WNbSi (space group No. 59) by PET-MAD-S 1.6 (machine-learned potential) (remark: doubtful: it relaxed to a cell whose proportions differ from the given one's by over 8%) => volume 15.6 Å³/atom
CoNi5 (space group No. 187) by r2SCAN => volume 10.6 Å³/atom
SrAg2Ga2 (space group No. 139) by r2SCAN => volume 21.9 Å³/atom
Ni2AuCd (space group No. 123) by PBEsol => volume 14.0 Å³/atom
Sr4CdHgAs4 (space group No. 8) by vdW-DF2 => volume 31.7 Å³/atom
TaRuNiCu (space group No. 47), -1.6% (001) biaxial strain by PBEsol => volume 12.8 Å³/atom
Mg2SeTe (space group No. 166), uniaxial [1-100] strain of +1% by r2SCAN => volume 23.4 Å³/atom
AgAlTe2 (space group I-42d) by r2SCAN => volume 30.7 Å³/atom; vs experiment: volume 29.31 Å³/atom (diffraction)